Cl₂CsI in No. 166 by MACE-MPA-0 (machine-learned potential) => atomic volume 39 A^3/atom [experimental value: volume 35.27 Å³/atom (diffraction)]
SbSn in No. 119 by optB88-vdW => atomic volume 30 A^3/atom [experimental value: SbSn (Fm-3m): volume 28.79 Å³/atom (diffraction)]
zincblende InP in No. 216 by PET-MAD-S 1.6+D3(BJ) (machine-learned potential) => atomic volume 25 A^3/atom [experimental value: volume 25.27 Å³/atom (diffraction)]
SSe₃SnTi in No. 8 by optB86b-vdW => atomic volume 24 A^3/atom